Computed values

We ran HSE06 on wolframite indium tantalate [P2/c] and found that its theoretical electronic band gap is 5.35 eV.
We ran r²SCAN+rVV10 on orthorhombic Ge2TcTh (210) [Pnma] and found that its E_vac − EF is 4.18 eV.
When monoclinic Cu2Te3Ti (100) [C2/m] is calculated with r2SCAN (remark: on (100), next to Te), the r2SCAN dissociative adsorption energy of NH3 (adjacent fragments) is 2.79 eV.
We ran RPBE on the (02-21) surface of PdAuSn2 [P-3m1] (remark: perhaps lowered by a distortion) and found that its surface energy σ is 0.57 J/m².
We ran r2SCAN on orthorhombic Si4W3Zr2 (011) [Pnma] and found that its E_vac − EF is 4.21 eV.
We ran a Pourbaix diagram (r²SCAN, with tabulated energies of ions and oxides) on tetragonal Rh4TaZn3 [P4/mmm] (pH: 7) and found that its energy above the Pourbaix hull at pH = 7 and E = 0 V is 0.23 eV atom⁻¹, its dissolved plus gaseous atom fraction on an O- and H-free basis (pH = 7, E = 0 V) is 31 % and its volume ratio of oxygen-containing solid products to the parent phase at pH 7 and 0 V is 0.5.
When rhombohedral Au7Ca13 (4-1-32) [R-3] is calculated with the study of adsorption in HSE06 (starting from r²SCAN's structures), the hydrogen adsorption energy calculated with the HSE06 hybrid functional is -0.33 eV, the CO adsorption energy (HSE06) is -1.50 eV and the HSE06-calculated ΔE_H* − ΔE_CO* is 1.17 eV.
When monoclinic Ag2CdSe2SnTe2 [C2] is calculated with r²SCAN+rVV10, the rigidity modulus is 12 GPa and the Young's modulus is 32 GPa.
We ran r2SCAN on tetragonal Al4InTi5 [P4/mmm] and found that its volume per atom is 16.6 Å³/atom.
When cubic BSc3Sn (310) [Pm-3m] is calculated with r²SCAN+rVV10, the E_vac − EF is 3.38 eV.
When orthorhombic BMoTc2 [Cmcm] is calculated with r2SCAN, the bulk modulus is 325 GPa.
When orthorhombic Au2Ca [Imma] (compare: elements) is calculated with RPBE, the RPBE equilibrium volume is 23.97 Å³/atom and the formation energy computed using the RPBE functional is -0.723 eV atom⁻¹. In the lab, Au2Ca (Imma) shows a volume of 21.88 Å³/atom (diffraction).
We ran r2SCAN on wurtzite gallium phosphide [P63mc] and found that its flatness of the minimum-surface-energy crystal shape is 1, its percentage of total facet area from the dominant form in the equilibrium morphology is 39.7 % and its ⟨γ⟩_Wulff is 0.88 J/m². As measured, GaP (zinc-blende, F-43m) has a surface energy of 1.9 J/m² ((110) face).
When monoclinic La2LiMoO6 [P21/c] is calculated with HSE06, the maximum local magnetic moment is 0.48 μ_B, the saturation magnetic polarisation Js is 0.09 T and the energy gain of the FM state over the most stable alternative spin configuration is 2 meV per magnetic atom.
We ran r2SCAN on orthorhombic CSnTa3 (011) [Cmcm] and found that its surface energy σ is 1.97 J/m².
We ran r2SCAN on tetragonal FeMn2 [I4/mmm] and found that its E_form is 0.05 eV atom⁻¹.
When tetragonal Ag16Al8BiGa7Se32 [I-4] is calculated with HSEsol, the E_form is -0.63 eV atom⁻¹.
We ran r2SCAN on tetragonal Pd15Th4Tl [P4/m] and found that its volume per atom is 18.1 Å³/atom.
When monoclinic GeK2Te4 [P21/c] is calculated with r²SCAN+rVV10, the volume per atom is 36.7 Å³/atom. Experiment gives GeK2Te4 (P21/c) a volume of 37.42 Å³/atom (diffraction).
When In32IrS31 [Cm] is calculated with r2SCAN, the volume per atom is 24.1 Å³/atom.
We ran r2SCAN on orthorhombic Bi3Br2NaO4 (010) [Cmcm] and found that its E_vac − E_VBM is 6.68 eV.
We ran the study of a defect in HSE06 (with r²SCAN's lattice and size correction) on tin at the aluminum position (Sn(Al)) in orthorhombic SrAl2S4 (strontium thioaluminate) [Fddd] and found that its donor level below the CBM (HSE06) is 2.14 eV, its defect acceptor ionization energy EA − EV calculated with HSE06 is 2.67 eV and its ionisation energy of the defect's deepest level with respect to the nearer band edge (HSE06) is 2.14 eV.
We ran r2SCAN on a neutral N vacancy in CaThN2 [R-3m] and found that its ΔM_tot per vacancy is 0.00 μ_B.
We ran HSE06 on LaTa7O19 [P-6c2] and found that its theoretical minimum direct band gap is 4.72 eV.